First-principles data

r2SCAN+rVV10 run on CoCu₂GeAs₃ (C2/m, #12) finished: atomic volume = 16 Å³/atom
r2SCAN run on YIn4N5 (Pmn21) finished: magnetization M = 0.0 μB/atom
HSE06 run on SbPO₄ (antimony(III) phosphate) (P4/nmm, #129) finished: computed Eg^dir = 5.28 eV
r2SCAN+rVV10 run on Sr4GeTe2 (I-42d) finished: computed energy gap = 1.3 eV
r2SCAN run on PdGeO₄(100) surface (I4₁md, #109) finished: work function φ = 7.7 eV
r2SCAN run on Mg₁₇Ni₈Al₈SiO₁₇ (P4/mmm, #123) finished: magnetization M = 0.0 μB/atom
r2SCAN+rVV10 run on Zn₂(CO₃)S (Pmma, #51) finished: computed Eg^dir = 2.75 eV
r2SCAN+rVV10 run on yttrium bismuth oxide YBiO (P2/m, #10) finished: magnetization M = 0.0 μB/atom
r2SCAN run on polar lithium osmate finished: magnetization M = 0.0 μB/atom
r2SCAN run on ScMo(BO3)2 (R-3) finished: maximum on-site magnetic moment = 1.77 μ_B, Js = 0.00 T, FM stabilisation energy against the most favourable competing order = -9.6 meV per magnetic atom
r2SCAN+rVV10 run on LiInSe₂ (lithium indium selenide) (R-3m, #166) finished: formation energy = -1.0 eV atom⁻¹
r2SCAN run on Ba₂(AsO₄)F (P2₁/c, #14) finished: computed energy gap = 4.9 eV
r2SCAN+DMFT at 600 K with a fixed double counting run on intermetallic TiTaFe₆ (R-3m, #166), double counting: fixed, bands: r2scan, kelvin: 600 finished: magnetic-ion share of the DMFT DOS at the gap edge where that share is smaller (0 if gapless or if a wide band sets the gap) = 0.00 %
r2SCAN run on Mg3Mn2N4 (R-3m) (remark: the magnetic order is undecided) finished: maximum on-site magnetic moment = 2.58 μ_B, Js = 0.73 T, abs((N_↑ − N_↓)/(N_↑ + N_↓)) at EF = 71 %, FM stabilisation energy against the most favourable competing order = 0.0 meV per magnetic atom
r2SCAN run on Mg₃GeO₅ (P2₁/m, #11) finished: volumetric mass density = 4.15 g/cm³, formation energy with respect to competing phases = 1 meV/atom, atomisation energy per atom = 5.24 eV atom⁻¹
BEEF-vdW run on intermetallic Cr₃CoGa₂ (P4/mmm, #123) finished: formation energy = 0.0 eV atom⁻¹
PBEsol+DMFT at 600 K with U = 5.6 eV and a fixed double counting, paramagnetic run on Sr₃Fe₂B₄C₄AsP (Aea2, #41), u: 5.6, double counting: fixed, bands: pbesol, kelvin: 600 finished: DMFT-calculated electronic gap of the paramagnet = 0.0 eV, DMFT mass enhancement 1/Z = 1.95, Sommerfeld coefficient γ per formula unit from DMFT = 15.2 mJ/(mol K²), largest long-lived local moment along one axis in paramagnetic DMFT = 0.80 μ_B, largest equal-time local moment along one axis in DMFT = 1.98 μ_B
r2SCAN+rVV10 run on copper aluminum phosphide Cu₄AlP₂ (Cm, #8) finished: formation energy = -0.1 eV atom⁻¹
r2SCAN run on titanium vanadium nitride TiV₂N₃ (Immm, #71), (001) surface plane finished: E_surf = 1.4 J/m2
r2SCAN+rVV10 run on Mn₃TeCl₁₀ (Pnn2, #34) finished: volumetric mass density = 3.25 g/cm³, formation energy with respect to competing phases = 49 meV/atom, atomisation energy per atom = 3.17 eV atom⁻¹
r2SCAN+rVV10 run on Sn₄GeS₁₀ (R-3m, #166) finished: volumetric mass density = 3.28 g/cm³, formation energy with respect to competing phases = 135 meV/atom, atomisation energy per atom = 3.61 eV atom⁻¹
r2SCAN run on SrLaCuN2 (Cmmm) finished: volumetric mass density = 5.94 g/cm³, formation energy with respect to competing phases = 9 meV/atom, atomisation energy per atom = 4.77 eV atom⁻¹, total density of states (TDOS) at EF = 0.11 per eV per atom
r2SCAN+rVV10 run on zinc chromium zirconium selenide ZnCr₂ZrSe₆ (I4₁/amd, #141) finished: magnetization M = 0.0 μB/atom
PBEsol+DMFT at 600 K, paramagnetic run on PbNiO(BO₃) (Pnma, #62), double counting: following, bands: pbesol, kelvin: 600 finished: DMFT band gap in the paramagnetic phase = 0.4 eV, largest long-lived local moment along one axis in paramagnetic DMFT = 1.00 μ_B, largest equal-time local moment along one axis in DMFT = 1.36 μ_B
r2SCAN+rVV10 run on gallium sulfide GaS₂ (Aea2, #41) finished: computed energy gap = 1.3 eV
r2SCAN run on IrSiO₄ (P2₁, #4) finished: maximum on-site magnetic moment = 0.07 μ_B, Js = 0.02 T, abs((N_↑ − N_↓)/(N_↑ + N_↓)) at EF = 2 %
r2SCAN run on calcium copper selenide Ca₂CuSe₃ (Pnma, #62) finished: atomic volume = 24 Å³/atom
r2SCAN+U run on barium nickel titanium oxide BaNi₂TiO₆ (C2/m, #12) finished: magnetization M = 0.0 μB/atom
r2SCAN run on GeSi₂O₂ (P222₁, #17), no spin finished: formation energy = -1.8 eV atom⁻¹
r2SCAN+rVV10 run on GeSb₂Se₆ (P1, #1) finished: formation energy = -0.2 eV atom⁻¹
r2SCAN+U+rVV10 run on (H₃O)Fe₂O(AsF₆)₃F₂ (C2/m, #12) finished: volumetric mass density = 3.12 g/cm³, formation energy with respect to competing phases = 51 meV/atom
r2SCAN run on tetragonal PdBi₂ finished: computed energy gap = 0.0 eV [measured: band gap 0 eV (a metal, no gap)]